Simulation summary

DFT-PBEsol predicts that EuGe2-type calcium disilicide has an elastic constant C13 of 36.63 GPa, an elastic constant C33 of 67.69 GPa, an elastic constant C44 of 42.58 GPa, a Poisson's ratio (Hill average) of 0.273, a longitudinal speed of sound in a polycrystal of 6.498 km/s and a transverse speed of sound in a polycrystal of 3.629 km/s.
DFT-PBEsol predicts that NbTi2C2Si in P-6m2 has a phonon-limited resistivity at 300 K of 46.7 μΩ cm.
DFT-r2SCAN predicts that SnGe2N4 in Imma (+1% biaxial strain in the (010) plane) has a calculated band gap of 1.13 eV.
DFT-HSE06 predicts that Lu3C2 in P-3m1 has a density of states within about 0.2 eV of the Fermi level of 0.283 states/eV per atom.
DFT-PBEsol predicts that ordered NaSe0.75S0.25 in P3m1 has an energy of formation of -0.81 eV/atom.
rVV10 gives Bi4SOSe2Cl4 in Cm a volume of 27.5 Å³/atom.
GW (G0W0@HSE06) predicts that CuAgRb2Te2 in P-6m2 (same cell size and shape as K2AgCuTe2) has a calculated band gap of 1.85 eV.
r²SCAN+D3(BJ) predicts that calomel (mercury(I) chloride) has a volume of 27.2 Å³/atom. In the lab, HgCl (I4/mmm) shows a volume of 27.35 Å³/atom (diffraction).
rVV10 gives VNO2F6 in Cmmm (at a pressure of 3 GPa) (remark: doubtful: it relaxed to a cell whose proportions differ from the given one's by over 8%) a volume of 11.3 Å³/atom.
r²SCAN+D3(BJ) gives Sr2ZnO2ClBr in I4mm a volume of 18.7 Å³/atom.
DFT-r2SCAN predicts that Sn3Ge2Si in Imm2 has a lowest optical phonon at the zone centre (negative if imaginary) of 60.12 cm⁻¹, a mean lattice thermal conductivity at 300 K of 22.41 W/(m K) and a mean lattice thermal conductivity at 300 K with a single isotope of each element of 24.71 W/(m K).
DFT-HSE06 predicts that ordered Hf2.5Zr0.5GaN in Amm2 has a calculated band gap of 0.00 eV.